compound	symmetry	system	functional	remark	result	experiment
Sr$_{3}$PbV$_{2}$O$_{9}$	No. 190	-	PBE+U	-	unit-cell parameter a 5.747 Å; unit-cell parameter c 15.76 Å	-
Ba$_{2}$ZrSnO$_{6}$	No. 123	under biaxial strain of +2.4% in the (110) plane	DFT-PBEsol	-	lowest zone-center optical phonon frequency (negative if imaginary) 64.12 1/cm; ε$_{∞}$ (isotropic average) 4.739; static refractive index n(0) averaged over directions 2.177	-
HfZrSn$_{2}$S$_{8}$	No. 6	under biaxial strain of -2% in the (001) plane	vdW-DF-cx	-	computed band gap 0.68 eV	-
Mn3PtZn4	Cmmm	-	SevenNet-l3i5 (machine-learned potential)	-	Voigt–Reuss–Hill shear modulus 29.44 GPa; E$_{Hill}$ 79.93 GPa; ν$_{H}$ 0.358; isotropic aggregate V$_{P}$ 3.788 km/s; polycrystalline transverse sound velocity 1.783 km/s; θ$_{D}$ from the mean sound velocity 248.3 K	-
AgBiCl4	-	sheet	DFT-PBEsol	-	effective mass of electrons 0.53 mₑ	-
ScGaN$_{2}$	No. 123	-	DFT (LDA)	-	mass per unit volume 5.804 g/cm3; nearest-neighbor distance averaged over all atoms 2.163 Å; unit-cell parameter a 3.059 Å; unit-cell parameter c 4.363 Å; average nearest-neighbor distance at the 6-coordinate Ga site 2.169 Å	-
Be$_{2}$Cr	No. 194	-	DFT-r2SCAN	doubtful	DOS within ~0.4 eV of E$_{F}$ 0.323 states/eV per atom	-
GeSiO$_{4}$	No. 20	+2% axial strain along [001] at fixed cross-section	GLLB-SC	-	effective mass of electrons 0.59 mₑ	-
Ba$_{2}$LaSbO$_{6}$	No. 12	-	DFT-PBEsol	-	volume per atom 16.0 Å3/atom	-
SnSi$_{7}$	No. 6	-	DFT (LDA)	-	volume per atom 21.3 Å3/atom	-
hexagonal LaCl3	P63/m	-	HSE06@PBE	-	computed direct gap E$_{g}$,dir 6.576 eV	band gap = 7.0 eV
Hf$_{2}$Ti$_{2}$Si$_{3}$Ge	No. 6	-	DFT-PBE	-	shortest Ge–neighbor distance in the first coordination shell 2.562 Å; longest Ge–X distance (X = first-shell neighbor) 2.898 Å	-
Eu$_{2}$Mn$_{9}$Ru$_{3}$As$_{7}$	No. 174	-	PBE+U	-	E$_{f}$ -0.27 eV/atom	-
SiGe	No. 194	-	PW91	-	volume per atom 18.6 Å3/atom	-
monoclinic aluminum niobate	-	-2.4% axial strain in the [100] direction	revPBE	-	E(ε) − E(0) 4.493 meV atom⁻¹; σ$_{uniaxial}$ (tensile > 0) -5.027 GPa	-
MoSSe	No. 187	under biaxial strain of -1.6% in the (0001) plane	HSE06@PBE	-	computed band gap 1.25 eV	MoSSe (Janus 1H monolayer, P3m1): optical gap = 1.75 eV (monolayer, 77 K, photoluminescence)
Mo$_{3}$Zr$_{2}$N$_{5}$	No. 166	-	DFT-PBE	doubtful: it includes the strain energy of another functional's geometry	E$_{f}$ -0.74 eV/atom	-
Cd2Zn3S3Se2	R3m	+1.5% uniaxial strain along [0001]	Stillinger-Weber (force field)	-	E(ε) − E(0) 1.686 meV atom⁻¹; σ$_{uniaxial}$ (tensile > 0) 1.571 GPa	-
carbon	-	two-dimensional (2D) nanosheet	DFT-r2SCAN	-	average two-dimensional elastic modulus E$_{2D}$ 363.7 N/m	-
indium phosphide	No. 194	-	DFT-PBEsol	-	volume per atom 20.6 Å3/atom	InP (F-43m): volume = 25.41 Å³/atom (diffraction)
HfNbTi$_{2}$Si$_{4}$	No. 47	under biaxial strain of +1.6% in the (100) plane	DFT-PBEsol	-	DOS within ~0.2 eV of E$_{F}$ 0.585 states/eV per atom; E(ε) − E(0) 4.819 meV atom⁻¹; average in-plane stress (tensile positive) 3.236 GPa	-
Ti4GeSi7	C2	+1% uniaxial strain along [001]	PET-OMat-S (machine-learned potential)	-	E(ε) − E(0) 1.200 meV atom⁻¹; σ$_{uniaxial}$ (tensile > 0) 2.603 GPa	-
cubic CsSnBr3	Pm-3m	+2.4% biaxial strain in the (111) plane, other dimensions held	PET-MAD-S 1.6 (machine-learned potential)	-	E(ε) − E(0) 6.913 meV atom⁻¹; average in-plane stress (tensile positive) 1.059 GPa	-
TiMo$_{3}$Se$_{4}$Te$_{4}$	No. 6	under biaxial strain of +2.4% in the (001) plane	rev-vdW-DF2	-	volume per atom 23.9 Å3/atom	-